DFT results

Compound, Space group, experiment, Functional, "Volume in a learned potential, at its own relaxed structure [Å³ per atom]", "Formation energy in a learned potential, at its own relaxed structures [eV per atom]", "Energy above rivals in a learned potential, at its own relaxed structures [meV per atom]"
Ba₄CuO₅, "P2₁/m, No. 11", -, "the learned potential PET-MAD, at its own relaxed structure and not DFT's", 19.60, -2.359, 81
Sc₂UO₄Te, "P3̄m1, No. 164", -, "the learned potential PET-OMATPES, at its own relaxed structure and not DFT's", 15.69, -2.993, 299
CsTlPbO₂, "C2/m, No. 12", -, "the learned potential PET-MAD, at its own relaxed structure and not DFT's", 24.56, -1.105, 74
KNaFeO₃, "C2/m, No. 12", -, "the learned potential PET-OMATPES, at its own relaxed structure and not DFT's", 11.65, -1.572, 89
LaHfTaO6, P312, -, "the learned potential PET-MAD, at its own relaxed structure and not DFT's", 14.27, -3.576, 46
FeCrO₄, "Cmcm, No. 63", -, "the learned potential PET-OMATPES, at its own relaxed structure and not DFT's", 11.80, -1.741, 6
Ta₂Ge₂SiTe, "Cmcm, No. 63", -, "the learned potential PET-MAD, at its own relaxed structure and not DFT's", 18.80, -0.245, 161
NdSn4Sb4, R-3m, -, "the learned potential PET-OMat, at its own relaxed structure and not DFT's", 31.13, -0.243, 30
La2USb2As3, P4/nmm, -, "the learned potential PET-OMATPES, at its own relaxed structure and not DFT's", 27.67, -1.119, 104
Cs₃CuCoO₅, "P2₁, No. 4", -, "the learned potential PET-OMATPES, at its own relaxed structure and not DFT's", 21.88, -1.249, 49
AuZrTaS₆, "Cm, No. 8", -, "the learned potential PET-MAD, at its own relaxed structure and not DFT's", 20.06, -0.992, 63
Na₃Ca₂Pt₉B₂, "R3̄m, No. 166", -, "the learned potential PET-MAD, at its own relaxed structure and not DFT's", 16.74, -0.570, 121
V₄WO₁₃, "Pmm2, No. 25", -, "the learned potential PET-OMATPES, at its own relaxed structure and not DFT's", 12.72, -2.344, 13
TlMn₂F₆, "R3, No. 146", -, "the learned potential PET-OMATPES, at its own relaxed structure and not DFT's", 15.05, -2.663, 67
RbPbCl₃, "I4mm, No. 107", -, "the learned potential PET-MAD, at its own relaxed structure and not DFT's", 29.10, -1.623, 145
NiPtRh₂O₆, "Cmmm, No. 65", -, "the learned potential PET-OMATPES, at its own relaxed structure and not DFT's", 10.92, -0.839, 81
Zn₃Si₂S₇, "P1, No. 1", -, "the learned potential PET-MAD, at its own relaxed structure and not DFT's", 20.38, -0.828, 49
Mn₂TiTcO₆, "R3, No. 146", -, "the learned potential PET-OMATPES, at its own relaxed structure and not DFT's", 11.01, -2.293, 17
Ca₂Fe₂Ga₂C, "C2/m, No. 12", -, "the learned potential PET-OMATPES, at its own relaxed structure and not DFT's", 17.32, -0.165, 174
Fe₂CoPt, "P4/mmm, No. 123", -, "the learned potential PET-OMATPES, at its own relaxed structure and not DFT's", 12.92, -0.213, 76
Ti₂FeAs₂, "P6₃/mmc, No. 194", -, "the learned potential PET-OMATPES, at its own relaxed structure and not DFT's", 15.17, -0.694, 152
Ce3Mn2Ru7Si6, C222, -, "the learned potential PET-OMATPES, at its own relaxed structure and not DFT's", 16.32, -0.717, 90
Li₂CaPt, "R3̄m, No. 166", -, "the learned potential PET-MAD, at its own relaxed structure and not DFT's", 18.42, -0.439, 127
NbO-type MoN, -, MoN (P63mc): volume = 10.01 Å³/atom (diffraction); MoN (phase not stated): formation enthalpy = -70 kJ/mol, "the learned potential PET-MAD, at its own relaxed structure and not DFT's", 11.49, -0.436, 93